Benchmark for galena (PbS) (Fm-3m)

Formation energy: calculated: RPA@r²SCAN -0.71 eV/atom; hybrid DFT (HSE06) -0.565 eV/atom; DFT (PBEsol) -0.562 eV/atom; r²SCAN-L -0.686 eV/atom; rVV10 -0.699 eV/atom; optB86b-vdW -0.6 eV/atom; HSE06, corrected for spin-orbit coupling -0.442 eV/atom; r²SCAN+D3 -0.677 eV/atom; DFT (PBE) -0.55 eV/atom; PBE0 -0.581 eV/atom; HSE06+D3 -0.598 eV/atom; DFT (r2SCAN) -0.673 eV/atom; DFT-LDA -0.617 eV/atom; B3LYP -0.648 eV/atom | experiment: -100.4 kJ/mol, or -0.5203 eV/atom (formation enthalpy, 298 K); -100 kJ/mol, or -0.518 eV/atom (formation enthalpy, 298 K); -98.3 kJ/mol, or -0.509 eV/atom (formation enthalpy, rocksalt, 300 K)
Longitudinal speed of sound: calculated: DFT (PBEsol) 3.671 km/s; revPBE+D3 3.61 km/s; LAK 3.63 km/s; r²SCAN+D4 3.69 km/s; r²SCAN+rVV10 3.721 km/s; AM05 3.64 km/s; hybrid DFT (HSE06) 3.678 km/s; DFT (PBE) 3.57 km/s; DFT-LDA 3.742 km/s; vdW-DF2 3.51 km/s; DFT (r2SCAN) 3.685 km/s; MS2 3.667 km/s; OFR2 3.7 km/s; rVV10 3.65 km/s | experiment: 3460 m/s, or 3.46 km/s (NaCl type)
Shear modulus: calculated: OFR2 32.9 GPa; hybrid DFT (HSE06) 32.87 GPa; GAM 27.99 GPa; LAK 29.7 GPa; revPBE+D3 32.1 GPa; RPBE 28.2 GPa; rVV10 30.5 GPa; optB86b-vdW 31.8 GPa; PBE0 33.2 GPa; DFT (r2SCAN) 32.28 GPa; r²SCAN+rVV10 33 GPa; DFT-LDA 34.89 GPa; PET-MAD-S 1.6 (machine-learned potential) 27.54 GPa; DFT (PBEsol) 33.13 GPa | experiment: 27.9 GPa (isotropic average of measured elastic constants)